{"formula": "Ga2SiS", "sg": "I-42d", "xc": "rev-vdW-DF2", "net magnetic moment μ [μB per atom]": 0.00}
{"formula": "tetragonal BaSe2S", "sg": "P-42_1m, tetragonal", "xc": "DD-r2SCANH with spin-orbit coupling", "lowest direct band-to-band transition energy minus band gap in DD-r2SCANH [eV]": 0.08}
{"formula": "AlAsO4", "sg": "P3121", "xc": "r²SCAN", "lightest principal electron mass [m_e]": 0.49, "largest principal value of the conduction-band effective mass tensor [m_e]": 0.52, "energy separation to the next conduction band at the CBM [eV]": 1.67, "smallest splitting between the lowest and next conduction bands near the conduction band minimum [eV]": 1.13, "abs(Ec↑ − Ec↓) [eV]": 0.00, "lowest hole effective mass in any crystal direction [m_e]": 4.69}
{"formula": "tetragonal CdSb2 (cadmium antimonide)", "sg": "I4_122, tetragonal", "case": "(1 1 0) facet", "xc": "r2SCAN+rVV10", "remark": "may be polar", "surface energy σ [J m-2]": 0.72}
{"formula": "hexagonal YbAgGe (ytterbium silver germanide)", "sg": "P-62m, hexagonal", "xc": "GGA-PBEsol", "crystal density [g/cc]": 9.84, "energy relative to the most stable decomposition products [meV atom⁻¹]": -42, "density of states at the Fermi energy [per eV per atom]": 1.17, "expt.": "density = 9.801 g/cm³ (ZrNiAl type, 298 K, from lattice constants)"}
{"formula": "cubic Mg(NO3)2", "sg": "Pa-3, cubic", "xc": "HSE", "net magnetic moment μ [μB per atom]": 0.00}
{"formula": "monoclinic LiLuW2O8 (lithium lutetium tungsten oxide)", "sg": "P2/c, monoclinic", "xc": "r²SCAN", "average volume per atom [Å³/atom]": 11.9}
{"formula": "orthorhombic AgZnGaSe3 (silver zinc gallium selenide)", "sg": "C222, orthorhombic", "xc": "r2SCAN+rVV10", "elastic shear modulus [GPa]": 20, "E-modulus [GPa]": 54}
{"formula": "orthorhombic intermetallic Ni5Pd2(0 1 0)", "sg": "Ibam, orthorhombic", "xc": "r²SCAN", "surface energy σ [J m-2]": 1.79}
{"formula": "monoclinic Co2P5O16", "sg": "P2/c, monoclinic", "xc": "HSE", "computed bandgap energy [eV]": 0.46}
{"formula": "rhombohedral La2NI2", "sg": "R-3m, rhombohedral", "xc": "r2SCAN+rVV10", "exfoliation energy per unit area [meV Å⁻²]": 16.48}
{"formula": "tetragonal SrMnSb2 (strontium manganese antimonide)", "sg": "P4/nmm, tetragonal", "xc": "r2SCAN+rVV10", "enthalpy of formation [eV/atom]": -0.76}
{"formula": "K3Au3Tl2", "sg": "Cmcm", "xc": "r²SCAN", "B0 [GPa]": 26}
{"formula": "pyrite RuS2", "sg": "Pa-3", "xc": "HSE06+D3", "enthalpy of formation [eV/atom]": -0.92, "expt.": "formation enthalpy = -47 kcal/mol (298 K)"}
{"formula": "monoclinic Ca2Cu2HfS5 (calcium copper hafnium sulfide)", "sg": "C2/m, monoclinic", "case": "start: r²SCAN", "xc": "GW (G0W0 from r2SCAN)", "computed bandgap energy [eV]": 0.82}
{"formula": "LiZnN", "sg": "F-43m", "xc": "evGW0 from r2SCAN", "lowest direct quasiparticle bandgap at the evGW₀ level [eV]": 2.18, "expt.": "band gap = 1.98 eV (photoacoustic spectroscopy)"}
{"formula": "tetragonal La3Ti2N6 (lanthanum titanium nitride)", "sg": "I4/mmm, tetragonal", "case": "(0 0 1) facet", "xc": "r²SCAN", "surface energy σ [J m-2]": 1.08}
{"formula": "ferropseudobrookite (FeTi2O5)", "xc": "r2SCAN+U", "surface oxygen vacancy formation energy [eV]": 4.90}
{"formula": "orthorhombic Ti4NiC2 (titanium nickel carbide)", "sg": "Cmcm, orthorhombic", "case": "(1 3 0) facet, NSP calculation", "xc": "r²SCAN", "WF [eV]": 4.10}
{"formula": "tetragonal LaIr2B2C(1 1 2)", "sg": "I4/mmm, tetragonal", "xc": "the study of adsorption in HSE06 (starting from r2SCAN's structures)", "HSE06 ΔE_ads(H) [eV]": -1.10, "HSE06 ΔE_ads(S) [eV]": -2.483, "HSE06 adsorption energy of H relative to that of S [eV]": 1.38}
{"formula": "orthorhombic intermetallic Ti2Co3Pt3", "sg": "Pmmm, orthorhombic", "xc": "r²SCAN", "lowest E_f (antisite pair) [eV]": 0.13}
{"formula": "cubic Cu(1 0 0)", "sg": "Fm-3m, cubic", "xc": "r²SCAN", "WF [eV]": 4.56, "expt.": "work function = 4.5 eV (single crystal, (100) face)"}
{"formula": "monoclinic YNb3O9 (yttrium niobium oxide)", "sg": "C2/c, monoclinic", "xc": "HSE", "computed bandgap energy [eV]": 5.42}
{"formula": "orthorhombic NbCoB2 (niobium cobalt boride)", "sg": "Pnma, orthorhombic", "case": "(4 1 0) facet, NSP calculation", "xc": "GGA-PBEsol", "WF [eV]": 4.53}
{"formula": "monoclinic MgNiGe2O6", "sg": "C2/c, monoclinic", "xc": "r2SCAN+U", "crystal density [g/cc]": 4.98, "energy relative to the most stable decomposition products [meV atom⁻¹]": 13}
{"formula": "tetragonal intermetallic ThAg8Al4", "sg": "I4/mmm, tetragonal", "xc": "r²SCAN", "enthalpy of formation [eV/atom]": -0.06}
{"formula": "orthorhombic intermetallic MnPd2", "sg": "Pnma, orthorhombic", "xc": "r2SCAN, harmonic", "lowest zone-center optical phonon frequency from r2SCAN (imaginary modes shown as negative) [cm⁻¹]": 62, "highest zone-centre mode frequency from r²SCAN, neglecting LO–TO splitting [cm⁻¹]": 218, "lowest phonon frequency at cell-doubling wave vectors from r2SCAN (negative values denote imaginary modes) [cm⁻¹]": 37, "r2SCAN imaginary soft-mode frequency (most negative value, 0 if none) [cm⁻¹]": 0, "highest lattice vibrational frequency from the r2SCAN meta-GGA [cm⁻¹]": 227, "avg. phonon freq. (DFT, r2SCAN) [cm⁻¹]": 150}
{"formula": "Ba3GaO", "sg": "Pm-3m", "xc": "r²SCAN", "elastic shear modulus [GPa]": 17, "E-modulus [GPa]": 44}
{"formula": "L12 ScPd3", "sg": "Pm-3m", "case": "(221) surface", "xc": "r²SCAN", "WF [eV]": 4.21}
{"formula": "monoclinic Zr8C3N4", "sg": "C2/m, monoclinic", "xc": "r²SCAN", "elastic shear modulus [GPa]": 158, "E-modulus [GPa]": 384}
{"formula": "Hf3Sb", "sg": "I-4", "case": "face: (0 0 1)", "xc": "r²SCAN", "minimum surface energy among terminations of the (001) plane [J m-2]": 1.33, "WF of the (001) termination with the lowest surface energy [eV]": 4.64}
{"formula": "trigonal intermetallic MgV2Ru3", "sg": "P-3m1, trigonal", "xc": "r2SCAN+rVV10", "average volume per atom [Å³/atom]": 13.5}